Computed values

When TaNbN (tantalum niobium nitride) [P3m1] is calculated with PBEsol, the lattice constant a is 3.098 Å and the lattice constant c is 4.806 Å. When Sb substituting for S (next to 4 Zn) in MgZnSSe [P3m1] (1 in 12) is calculated with PBE, the lattice constant a is 4.051 Å, the lattice constant c is 20.07 Å, the mean distance from the doped site to its 4 nearest neighbours is 2.616 Å and the change in volume per atom is 1.675 %. We ran PBE on NiRuCuAl [F-43m] and found that its lattice constant a is 5.882 Å. We ran PBEsol on Bi substituting for Te in Pb2STe [R-3m] (1 in 7) and found that its lattice constant a is 4.359 Å, its lattice constant c is 21.36 Å, its mean distance from the doped site to its 6 nearest neighbours is 3.188 Å and its change in volume per atom is -0.096 %. We ran PBEsol on vanadium replacing tellurium in TeSO₆ [R3̄] (on 1 of 4 sublattice sites) and found that its lattice constant a is 4.638 Å, its lattice constant c is 12.19 Å, its mean distance from the doped site to its 6 nearest neighbours is 1.894 Å and its change in volume per atom is -0.651 %. When SiO2 [Cc] is calculated with r²SCAN, the lattice constant a is 5.077 Å, the lattice constant b is 8.609 Å, the lattice constant c is 8.272 Å, the density is 2.209 g/cm³, the mean distance to the nearest neighbour is 1.608 Å and the β of the conventional cell is 92.04 °. Experiment gives it a = 18.54, b = 4.99, c = 23.83 Å (X-ray diffraction, on the paper's own axes) and a density of 2.3 g/cm³ (tridymite). When BaSrHf2O6 [P4/mmm] is calculated with r²SCAN, the lattice constant a is 4.134 Å, the lattice constant c is 8.268 Å, the density is 7.965 g/cm³, the mean distance to the nearest neighbour is 2.229 Å and the mean distance from Ba to its 12 nearest neighbours is 2.948 Å. We ran PBEsol on CoPdNi intermetallic [P3m1] and found that its lattice constant a is 2.590 Å, its lattice constant c is 6.197 Å, its density is 10.34 g/cm³, its mean distance to the nearest neighbour is 2.469 Å and its shortest distance between two atoms is 2.408 Å. We ran PBEsol on YNi2Si2 [I4/mmm] and found that its lattice constant a is 3.926 Å, its lattice constant c is 9.443 Å, its density is 5.989 g/cm³, its mean distance to the nearest neighbour is 2.428 Å and its shortest distance between two atoms is 2.278 Å. In experiments on it, a = 3.955, c = 9.568 Å (powder, X-ray diffraction). When nitrogen replacing oxygen (NO) in argentous oxide [Cmme] (12.5% N doping, +1.6% biaxial strain in the (110) plane) is calculated with PBEsol, the lattice constant a is 6.364 Å, the lattice constant b is 6.758 Å, the lattice constant c is 4.779 Å, the mean distance from the doped site to its 4 nearest neighbours is 1.978 Å and the change in volume per atom is -1.036 %. When In₄N₂PAs [I4̄2m] is calculated with r²SCAN, the lattice constant a is 5.510 Å and the lattice constant c is 10.95 Å. We ran r2SCAN+D3(BJ) on nitrogen replacing oxygen (NO) (3-fold site) in ScHO₂ [Cmc2₁] (with 12.5% nitrogen) and found that its lattice constant a is 3.282 Å, its lattice constant b is 13.09 Å, its lattice constant c is 4.033 Å, its mean distance from the doped site to its nearest neighbour is 1.030 Å and its change in volume per atom is 3.396 %. When Ir3Ge7-type trimolybdenum heptaantimonide is calculated with PBEsol, the lattice constant a is 9.542 Å. In the lab, it shows a = 9.569 Å (Guinier X-ray powder diffraction). When indium replacing silicon (InSi) (next to 1 Nb, 9 Si, 1 Ta and 3 W) in TaNbWSi₆ (tantalum niobium tungsten silicide) [P2] (on 1 of 24 sublattice sites) is calculated with PBEsol, the lattice constant a is 4.730 Å, the lattice constant b is 6.554 Å, the lattice constant c is 4.760 Å, the mean distance from the doped site to its 14 nearest neighbours is 2.875 Å and the change in volume per atom is 1.807 %. We ran PBEsol on ordered In₀.₅Al₀.₅As₀.₅Sb₀.₅ [R3m] and found that its lattice constant a is 4.327 Å, its lattice constant c is 21.07 Å, its density is 4.934 g/cm³, its mean distance to the nearest neighbour is 2.552 Å and its shortest distance between two atoms is 2.456 Å. When platinum disulphide [P3̄m1] (biaxially strained by -0.8% in the (0001) plane) is calculated with PBE+D3(BJ), the lattice constant a is 3.555 Å and the lattice constant c is 4.829 Å. Measurements on unstrained PtS2 (Cd(OH)2 type, P-3m1) find a = 3.543, c = 5.039 Å (293 K, X-ray powder diffraction).